First-principles data

r²SCAN gives Sn7C (P3m1) a density of 5.756 g/cm3, a mean NN distance of 2.607 Å, a unit-cell parameter a of 4.376 Å, a c-axis lattice parameter of 14.67 Å and a Sn-site bond distance averaged over the first neighbor shell of 2.740 Å.
PBE predicts that TiSi5N8 (R-3m) has a density of 3.985 g/cm3, a mean NN distance of 1.835 Å, a unit-cell parameter a of 5.617 Å, a c-axis lattice parameter of 13.74 Å and a mean bond length between the Ti site and its 6 nearest neighbours of 2.006 Å.
PBE gives Li2VS2 (P-4m2) a density of 2.308 g/cm3, a mean NN distance of 2.428 Å, a unit-cell parameter a of 4.041 Å, a c-axis lattice parameter of 5.680 Å and a mean bond length between the S site and its 6 nearest neighbours of 2.448 Å.
PBEsol gives NiCu (Cmmm) a density of 9.377 g/cm3, a mean NN distance of 2.418 Å, a unit-cell parameter a of 2.573 Å, a lattice constant b of 4.095 Å, a c-axis lattice parameter of 4.109 Å and a min. NN distance for Ni of 2.418 Å.
PBE predicts that ScTe (Fm-3m) has a density of 5.588 g/cm3, a mean NN distance of 2.949 Å, a unit-cell parameter a of 5.897 Å and a mean bond length between the Te site and its 6 nearest neighbours of 2.949 Å. Experimentally, ScTe (hexagonal, P63/mmc) has a density of 5.65 g/cm³ (298 K).
PBE predicts that Y2O3 (R-3m) has a density of 2.843 g/cm3, a mean NN distance of 2.055 Å, a unit-cell parameter a of 6.762 Å, a c-axis lattice parameter of 9.993 Å and a mean bond length between the Y site and its 3 nearest neighbours of 2.055 Å. As measured, Y2O3 (Ia-3) has a density of 5.01 g/cm³ (298 K).
PBEsol predicts that SnPbZrRuO6 (Imm2) has a density of 7.738 g/cm3, a mean NN distance of 2.086 Å, a unit-cell parameter a of 5.714 Å, a lattice constant b of 5.732 Å, a c-axis lattice parameter of 8.049 Å and a mean bond length between the Ru site and its 5 nearest neighbours of 1.966 Å.
PBEsol gives full-Heusler Co2CrGa a density of 8.865 g/cm3, a mean NN distance of 2.443 Å, a unit-cell parameter a of 5.641 Å and a mean bond length between the Cr site and its 8 nearest neighbours of 2.443 Å. Experiment gives Co2CrGa (Fm-3m) a = 5.765 Å (polycrystal, 295 K, powder X-ray diffraction).